VPd [Pmma, no. 51] (under uniaxial strain of +1.5% in the [100] direction) was studied in r2SCAN, where its mean density of states in a window of roughly ±0.2 eV centred on E_F equals 1.219 states/eV per atom, its Fermi-surface average of v_F equals 2.867 10⁵ m/s, its energy difference ΔE with respect to the unstrained lattice equals 2.630 meV per atom and its uniaxial stress (tension positive) equals 3.747 GPa. Within CAM-B3LYP, CdSn₃O₄ [Pmm2, no. 25] (at the lattice parameters of MgSn₃O₄) is found to have a calculated smallest valence-to-conduction band gap at the same k-point of 4.111 eV. BaFeO₃ [Pm3̄m, no. 221] (biaxial ε_∥ = -1.5%, (001) plane) was studied in PET-OMat-S (machine-learned potential), where its cell volume per atom equals 13 Å^3/atom. As measured, unstrained BaFeO3 (R3m) has a volume of 13.08 Å³/atom (293 K, diffraction). PbMnBr2I2 [C2/m] (on the lattice of PbCdBr2I2) was studied in PBEsol+DMFT, where its largest long-lived d-shell local moment in the paramagnetic state equals 4.879 μB and its largest instantaneous d-shell moment m_inst equals 4.891 μB. Pd₂In₃ [P3̄m1, no. 164] was studied in PET-OMat-S (machine-learned potential) (remark: without LO-TO splitting), where its highest Γ-point phonon frequency equals 169 cm-1. Within HSE06, strontium tungsten oxide [R3̄m, no. 166] is found to have a calculated smallest valence-to-conduction band gap at the same k-point of 3.669 eV. HgSnSe [Cmme, no. 67] (biaxial ε_∥ = +1%, (001) plane) was studied in HISS+SOC, where its calculated band-gap energy equals 0.0 eV. calcium zirconium hexafluoride [Cmme, no. 67] was studied in HSE06, where its calculated smallest valence-to-conduction band gap at the same k-point equals 8.648 eV.